Simulation summary

NaSbTe2 (P-3m1) by r²SCAN+rVV10 => volume 31.2 Å³/atom
(C2F4)5(C2IF3) (P1) by rev-vdW-DF2 => volume 14.8 Å³/atom
PtSbAs (Pnma) by DFT (r2SCAN) => volume 22.4 Å³/atom
Cs4Ag2VAsTe8 (P-1) by r²SCAN+rVV10 => volume 38.5 Å³/atom
Sc3Ni (Pnma) by DFT (r2SCAN) => volume 20.5 Å³/atom
IrAlGe (F-43m) by DFT (r2SCAN) => volume 16.7 Å³/atom
V2B2C (R-3m) by DFT (r2SCAN) => volume 8.3 Å³/atom
Y2MgCo2 (Immm) by DFT (r2SCAN) => volume 20.2 Å³/atom
Hf2Te3 (P-4m2) by rev-vdW-DF2 => volume 25.9 Å³/atom
CsHf8GaSi5Te2 (Amm2) by r²SCAN+rVV10 => volume 20.2 Å³/atom
double perovskite La2NiIrO6 by r²SCAN+U => volume 12.4 Å³/atom
HfOS (P4/nmm) by DFT (r2SCAN) => volume 13.5 Å³/atom
Ac3BiSc2S6 (Cmc21) by r²SCAN+rVV10 => volume 26.6 Å³/atom
zinc pyroarsenate (C2/c) by DFT (r2SCAN) => volume 12.2 Å³/atom; vs experiment: volume = 12.13 Å³/atom (240 K, diffraction)
CuAl2VN4 (Pmn21) by DFT (r2SCAN) => volume 10.8 Å³/atom
BiRhS (P213) by r²SCAN+rVV10 => volume 19.4 Å³/atom
Al3TiMo6N12 (P312) by DFT (r2SCAN) => volume 9.8 Å³/atom
GaTaF6 (P2/c) by r²SCAN+rVV10 => volume 15.0 Å³/atom
Fe2Te (P63/mcm) by DFT (r2SCAN) => volume 19.0 Å³/atom
Li3Fe5O8 (P21/m) by r²SCAN+U => volume 9.5 Å³/atom
Li3Ti3W5Os5Ir3Si8 (Amm2) by DFT (r2SCAN) => volume 15.1 Å³/atom
RbNaTeO3 (P21/c) by r²SCAN+rVV10 => volume 17.9 Å³/atom
pyrite-type copper disulphide by DFT (r2SCAN) => volume 16.1 Å³/atom; vs experiment: volume = 16.17 Å³/atom (diffraction)
MgHgGeSiAsP3 (P1) by DFT (r2SCAN) => volume 22.2 Å³/atom
Cu7HfGeMo3O20 (P1) by hybrid DFT (HSE06) => volume 14.2 Å³/atom
PrPt6B2 (P6/mmm) by DFT (r2SCAN) => volume 16.6 Å³/atom
hcp Ho (P63/mmc) by DFT (r2SCAN) => volume 31.6 Å³/atom; vs experiment: volume = 31.12 Å³/atom (diffraction)
Sc15Co16Ni17 (F-43m) by DFT (r2SCAN) => volume 13.4 Å³/atom
BeB12H12 (C2/c) by DFT (r2SCAN) => volume 9.8 Å³/atom
SrNiO2 (P212121) by DFT (r2SCAN) => volume 14.3 Å³/atom; vs experiment: SrNiO2 (Cmcm): volume = 14.34 Å³/atom (diffraction)
NaY8Mn7O24 (P-1) by r²SCAN+U => volume 11.2 Å³/atom
HfSn2O6 (Cmmm) by DFT (r2SCAN) => volume 12.3 Å³/atom